First-principles data

[HSE06+D3(BJ)] InGaSSe in Pm: computed band gap = 1.55 eV
[rev-vdW-DF2] trigonal Ge2Al2S5 in P-3m1, two-dimensional crystal, thickness 1 layer (remark: doubtful: the gap is so narrow that the bands may be crossed or inverted): computed band gap = 0.12 eV
[PBEsol] rock-salt hafnium(IV) carbide(110) surface in Fm-3m, slab thickness = 13.0 Å: computed band gap = 0.00 eV
[HSE06] trigonal tin(IV) oxide in P3121: computed band gap = 3.38 eV; vs observed: SnO2 (tetragonal): band gap 3.6 eV (bulk value)
[r2SCAN] monoclinic ordered Zr0.5Ti0.5Cl4 in P2: computed band gap = 2.80 eV
[r2SCAN] rhombohedral InAlO3 in R3c: computed band gap = 3.10 eV
[PBE0@PBE] cubic perovskite calcium zirconium trioxide: computed band gap = 5.92 eV
[HSE06@PBE] tetragonal ordered Hf0.5Zr0.5O2 in I41/a: computed band gap = 6.28 eV
[PBE+rVV10L] In in P63/mmc: computed band gap = 0.00 eV; vs observed: In (I4/mmm): band gap 0 eV (a metal, no gap)
[PBE] monoclinic ordered Sn0.2Si0.1Ge0.7C in C2: computed band gap = 1.41 eV
[PBEsol] tetragonal ordered AgBr0.5Cl0.5 in P4/mmm: computed band gap = 0.46 eV
[HSE06@PBE] trigonal zinc silicon nitride(11-20) surface in P3m1, slab thickness = 4.6 Å: computed band gap = 2.49 eV
[revPBE] monoclinic ordered W0.5Mo0.5Te2 in Cm, two-dimensional crystal, 2 monolayers: computed band gap = 0.97 eV
[HSE06] monoclinic AlInGaAs3 in Cc: computed band gap = 1.48 eV
[HSE06@PBE] monoclinic YIn2GaN4(010) surface in Cm, slab thickness = 7.1 Å: computed band gap = 1.87 eV
[PBE] cubic perovskite CsHgF3 in Pm-3m: computed band gap = 0.64 eV
[r2SCAN] theta-Al2O3 in C2/m, (100) surface, 17.4 Å film: computed band gap = 5.23 eV; vs observed: bulk Al2O3 (θ, C2/m): band gap 7.4 eV
[HSE06@PBE] Al5Sb2P2As in C2: computed band gap = 1.89 eV
[HSE06@PBE] InGaSTe, sheet: computed band gap = 2.14 eV
[HSE06+D3(BJ)] Sb2Te3 in R-3m, sheet, 3 layers: computed band gap = 0.41 eV; vs observed: bulk Sb2Te3 (tetradymite, R-3m): band gap 0.3 eV (298 K)
[PBE] C54-titanium disilicide(010) surface, slab thickness = 10.3 Å: computed band gap = 0.00 eV; vs observed: bulk TiSi2 (Fddd): band gap 0 eV (a metal, no gap)
[HSE06] InSbTeSe2, two-dimensional crystal: computed band gap = 1.05 eV
[SCAN] rock-salt aluminium arsenide: computed band gap = 0.00 eV; vs observed: AlAs (phase not stated): band gap 2.24 eV (4 K)
[HSE06@PBE] monoclinic ordered Hf0.5Zr0.5S2 in C2/m, two-dimensional crystal, 2 monolayers: computed band gap = 2.16 eV
[r2SCAN] hexagonal Zr3CN2 in P6322: computed band gap = 0.00 eV
[HSE06@PBE] monoclinic Ga4Al2P3SbAs2 in Cm: computed band gap = 1.26 eV
[PW91] tetragonal TaVC2(110) surface in P4/mmm, slab thickness = 8.6 Å: computed band gap = 0.00 eV
[PBE] orthorhombic HFeSe2 in Pnnm: computed band gap = 0.00 eV
[WC] In3Al2P3As2 in R3m, (11-20) surface, 6.2 Å film: computed band gap = 0.58 eV
[PBEsol] Ag3CuI4 in P-43m: computed band gap = 1.06 eV
[HSE06@PBE] trisilicon tetranitride, (0001)-oriented slab, ~7 Å thick, outermost N replaced by As: computed band gap = 1.98 eV
[PBEsol] monoclinic ordered Cs2HgTe0.5S1.5 in Pm: computed band gap = 1.76 eV